[GGA-PBEsol] SnHg3Se2Te2 [C2/m]: atomic volume = 25.8 Å³/atom
[PET-MAD-S 1.6+D3(BJ) (machine-learned potential)] ordered MoS1.25Se0.75 [Pm], (001) biaxial strain, ε = +0.8%: atomic volume = 19.2 Å³/atom
[GGA-PBEsol] NiCu3 [Cmmm], (100) biaxial strain, ε = -1.2%: atomic volume = 10.9 Å³/atom
[SevenNet-l3i5 (machine-learned potential)] PtPdSi [P63/mmc]: atomic volume = 14.6 Å³/atom
[Tersoff (force field)] wurtzite GaN [P63mc], -0.75% biaxial strain in the (0001) plane: atomic volume = 11.3 Å³/atom; vs experiment: unstrained GaN (P63mc): volume = 11.52 Å³/atom (diffraction)
[PBE+D3(BJ)] diamond-cubic Ge [Fd-3m]: atomic volume = 23.4 Å³/atom; vs experiment: volume = 22.64 Å³/atom (298 K, diffraction)
[SevenNet-0 (machine-learned potential)] TaZr3C2Ge2 [Cmm2]: atomic volume = 20.2 Å³/atom
[GGA-PBEsol] ZrGeSiN4 [Cm]: atomic volume = 10.9 Å³/atom
[GGA-PBEsol] AlSb [Cmcm]: atomic volume = 22.9 Å³/atom; vs experiment: AlSb (F-43m): volume = 28.86 Å³/atom (diffraction)
[PBE+D3(BJ)] NaAgSe [P4/nmm]: atomic volume = 20.9 Å³/atom
[PET-OMat-S (machine-learned potential)] Cd2HfTiO6 [R3], +2% biaxial strain in the (0001) plane: atomic volume = 12.6 Å³/atom
[PBE+U] KIn2CrF10 [Pmma]: atomic volume = 14.6 Å³/atom
[GFN1-xTB (tight binding)] In2AlP2As [P3m1]: atomic volume = 24.5 Å³/atom
[GGA-PBE] beta-BeO: atomic volume = 7.3 Å³/atom; vs experiment: volume = 6.97 Å³/atom (diffraction)
[GGA-PBEsol] WTiSiGe [Pmm2]: atomic volume = 14.9 Å³/atom
[PET-OMAD-S (machine-learned potential)] B3AlP2Sb2 [Amm2]: atomic volume = 16.6 Å³/atom
[revPBE] Ta [Im-3m]: atomic volume = 18.5 Å³/atom; vs experiment: volume = 18.01 Å³/atom (diffraction)
[LDA] AuMnC2O6 [R-3]: atomic volume = 10.2 Å³/atom
[PET-OMat-S (machine-learned potential)] ZnSiH6 [Imma]: atomic volume = 12.1 Å³/atom
[SevenNet-0 (machine-learned potential)] Cd3SSeTe [P3m1]: atomic volume = 30.6 Å³/atom
[GGA-PBEsol] Mg4TeO7 [F-43m]: atomic volume = 13.2 Å³/atom
[LDA] Rb8GaNbO8 [C2/m]: atomic volume = 20.0 Å³/atom
[LDA] Sc2GaAlO6 [R3]: atomic volume = 10.1 Å³/atom
[r²SCAN] LaB6 [Pm-3m], -1.5% uniaxial strain parallel to [001]: atomic volume = 10.1 Å³/atom; vs experiment: unstrained LaB6 (Pm-3m): volume = 10.26 Å³/atom (diffraction)
[EAM (force field)] ordered W0.75Mo0.25 [R-3m], (11-20) biaxial strain, ε = +3.6%: atomic volume = 16.5 Å³/atom
[PBE+D3(BJ)] ZrSnSe2Te2 [P-6m2], at 3 GPa: atomic volume = 25.1 Å³/atom
[AM05] ScInO2Se [P2/m], external pressure of 10 GPa: atomic volume = 15.3 Å³/atom
[GGA-PBEsol] GeO2 [C2221], (001) biaxial strain, ε = -1%: atomic volume = 16.1 Å³/atom; vs experiment: unstrained GeO2 (P42/mnm): volume = 9.20 Å³/atom (diffraction)
[PET-OMat-S (machine-learned potential)] LaScAl2O6 [P4/mmm]: atomic volume = 10.4 Å³/atom
[PBE+D3(BJ)] ZnGa2Se4 [Aem2]: atomic volume = 24.2 Å³/atom
[GGA-PBE] rock-salt TiN: atomic volume = 9.6 Å³/atom; vs experiment: volume = 9.49 Å³/atom (diffraction)
[GGA-PBEsol] Sr2ZrTiO6 [Amm2]: atomic volume = 13.2 Å³/atom